Simulation summary

(100)-oriented D022 Al3Ta surface, 7.7 Å film
functional: PBEsol
work function: 4.4 eV
experiment: Al3Ta (phase not stated): work function = 3 eV (1500 K, approximate)

ZnCdSSe [P3m1], neutral Se-site vacancy (VSe), 36-atom cell
functional: PBEsol
average outward displacement of the defect's nearest neighbors: -0.223 angstrom
largest atomic shift in the host crystal: 1.159 angstrom

CdAs2O6 [P-31m], neutral As-site vacancy (VAs), 27-atom cell
functional: PBEsol+D3(BJ)
total spin magnetic moment of the cell: 5.002 μ_B
maximum atom-resolved spin moment: 0.561 μ_B

AlBN2 [P-4m2], neutral N-site vacancy (VN), 32-atom cell
functional: PBEsol
total spin magnetic moment of the cell: 0.986 μ_B
maximum atom-resolved spin moment: 0.054 μ_B

(11-20)-oriented AlGa2InSb4 surface [P3m1], 8.8 Å film
functional: PET-MAD-S 1.6+D3(BJ) (machine-learned potential)
surface energy σ: 0.6 J/m²

LaAg2 [Fd-3m], neutral Ag-on-La antisite, 24-atom cell
functional: PBEsol
density of states within about 0.4 eV of the Fermi energy: 0.830 states/eV per atom

BiSbSTe2 [R3m], freestanding sheet, 1 layer
functional: PBE+D3(BJ)
E_f: -0.2 eV per atom

thortveitite-type In2Si2O7
functional: SevenNet-l3i5+D3(BJ) (machine-learned potential)
E_f: -2.3 eV per atom

MnNaP [P4/nmm]
functional: r2SCAN
density of states within about 0.4 eV of the Fermi energy: 0.539 states/eV per atom
degree of spin polarisation around EF: -20.33 %
maximum atom-resolved spin moment: 1.931 μ_B
experiment: ordered moment = 3.63 μB (for Mn, at 15 K, by neutron diffraction)

CdMnBr4, sheet
functional: PBEsol
maximum atom-resolved spin moment: 4.400 μ_B

(100)-oriented SnGeO4 surface [Cmmm], 9.8 Å film
functional: PBE
E_vac − E_CBM: 7.2 eV

VO2(B) [C2/m]
functional: PBE
density of states within about 0.4 eV of the Fermi energy: 0.413 states/eV per atom
degree of spin polarisation around EF: 92.31 %
maximum atom-resolved spin moment: 0.895 μ_B

CuAl3 [P4/mmm], (110) surface, 7.9 Å film
functional: PBE
remark: doubtful: it includes the strain energy of another functional's geometry
surface energy σ: 1.1 J/m²

MgH4ZnO4 [P2/m], freestanding sheet, 2 layers
functional: LDA
E_vac − E_CBM: 0.8 eV

(001)-oriented NiB surface [Cmcm], 7.4 Å film
functional: LDA
work function: 5.4 eV

(100)-oriented GeSiO4 surface [P-421m], 4.4 Å film
functional: PET-OMat-S (machine-learned potential)
surface energy σ: 0.2 J/m²